Calculated properties

When Zr₃BaN₄ (R3̄m) is calculated with DFT (r2SCAN), the volume is 14 Å³ per atom.
When Au3Ti6N4 (P-31m) (no spin) is calculated with DFT (r2SCAN), the volume is 13 Å³ per atom.
We ran hybrid DFT (HSE06) on Sn₆TiO₈ (I4̄) and found that its computed least direct gap is 2.90 eV.
We ran DD-RSH-CAM on Sc3Al5O12 (Ia-3d) and found that its computed excess of the least direct gap over the band gap by DD-RSH-CAM is 0.04 eV.
When TaNbO5 (P-1) is calculated with r2SCAN+rVV10, the formation energy is -3.0 eV per atom.
When MnLi₁₅O₇N (Pm) is calculated with HSE06, on the structure from r2SCAN, of the electrons alone, at long wavelengths, the refractive index is 1.796 and the birefringence is 0.053.
We ran DFT (r2SCAN) on InHgKCs₂TeS₃ (P2₁/c) and found that its formation energy is -1.0 eV per atom.
We ran DFT (r2SCAN) on the (0001) surface of K2Ta3S6 (P63/mcm) and found that its work function is 1.6 eV.
When Sn₆HgAs₂ (Fd3̄m) is calculated with hybrid DFT (HSE06), the computed band gap is 0.9 eV.
We ran DFT (r2SCAN) on W₃HfN₆ (P6₃/mcm) and found that its volume is 12 Å³ per atom.
We ran DFT (r2SCAN) on GaNi₃Ge₄Si (010) (Imm2) (no spin) and found that its work function is 4.8 eV.
We ran DFT (r2SCAN) on Be₃CaO₄ (P6̄2c) and found that its density is 2.80 g/cm³, its energy above competing phases is 78 meV/atom and its cohesive energy is 6.07 eV/atom.
We ran DFT (r2SCAN) on IrCo₂Ge₃As₃ (Pc) and found that its bulk modulus is 136 GPa.
We ran DFT (r2SCAN) on Mg2Pd4InSn (R-3m) and found that its volume is 17 Å³ per atom.
When Nb₇S₂ (001) (I4/mmm) is calculated with r2SCAN+D4, the surface energy is 0.3 J/m².
We ran a learned potential, on a structure that the potential relaxed and DFT didn't on Ni₃WP₁₂ (R3̄) and found that its volume by a learned potential, on a structure that it relaxed and DFT didn't is 15.47 Å³ per atom, its formation energy by a learned potential, on a structure that it relaxed and DFT didn't is -0.230 eV per atom and its energy above rivals by a learned potential, on a structure that it relaxed and DFT didn't is 116 meV per atom.
We ran DFT (r2SCAN) on Lu₁₀Li₁₀O₁₉ (010) (P2₁/m) and found that its surface energy is 1.4 J/m².
When Sc₄Se₃SCl₄ (Cmm2) is calculated with DFT (r2SCAN), the electronic permittivity by r2SCAN is 5.37.
We ran r2SCAN+U on Cu₆Ba₈I₂O₁₅ (Fm3̄m) and found that its computed least direct gap is 1.01 eV.
When Pt₂Ti₃C₂ (R3̄m) is calculated with DFT (r2SCAN), the shear modulus is 93 GPa and the Young's modulus is 246 GPa.
When Al₃YSe₆ (P3̄1c) is calculated with DFT (r2SCAN), the formation energy is -1.3 eV per atom.
We ran DFT (r2SCAN) on SnGe₈S₁₂ (P312) and found that its computed band gap is 0.8 eV.
In experiments on GeSe (orthorhombic layered, Pnma), the smallest direct gap is 1.21 eV (300 K, photoreflectance). When GeSe (Pnma) is calculated with hybrid DFT (HSE06), the computed least direct gap is 0.46 eV.
When Y3Pd6Al2 (Im-3m) is calculated with DFT (r2SCAN), the shear modulus is 49 GPa and the Young's modulus is 128 GPa.
When NiScEr (P6̄2m) is calculated with DFT (r2SCAN), the bulk modulus is 77 GPa.
Experimentally, CrBiO3 (C2/c) has a volume of 11.77 Å³/atom (50 K, diffraction). When orthorhombic CrBiO₃ is calculated with r2SCAN+U, the volume is 12 Å³ per atom.
When Sc₂B₃C (Imm2) is calculated with DFT (r2SCAN), the density is 3.94 g/cm³, the cohesive energy is 6.39 eV/atom and the states at Fermi level is 0.169 per eV per atom.
When CsMg4B3N6 (P-1) (element: Cs) is calculated with r2SCAN, harmonic, the lowest optical phonon at Γ (negative if imaginary) by r2SCAN is 33 cm⁻¹, the highest phonon at Γ without the LO shift by r2SCAN is 1760 cm⁻¹, the lowest phonon among the waves that double the cell (negative if imaginary) by r2SCAN is 15 cm⁻¹, the most imaginary phonon (negative, or 0 if there is none) by r2SCAN is 0 cm⁻¹, the top of the phonon spectrum by r2SCAN is 1869 cm⁻¹ and the mean phonon frequency by r2SCAN is 505 cm⁻¹.
We ran DFT (r2SCAN) on interstitial N in GaCa₃ (Cmcm) (remark: in a cell of 16 atoms) and found that its binding energy of one added N atom is 2.30 eV and its volume that one added N atom takes up is -21.0 Å³.
We ran r2SCAN+rVV10 on Zn₂AsBr (Pbam) and found that its density is 4.94 g/cm³ and its cohesive energy is 2.47 eV/atom.
We ran DFT (r2SCAN) on Ca₂Sr₂Ba₂CsH₅S₄ (001) (I4/mmm) and found that its surface energy is 0.3 J/m².
We ran r2SCAN+rVV10 on ordered Li₂Hg₀.₅Cd₀.₅SnS₄ (001) (P1) and found that its semilocal ionisation energy is 6.76 eV and its semilocal electron affinity is 4.47 eV.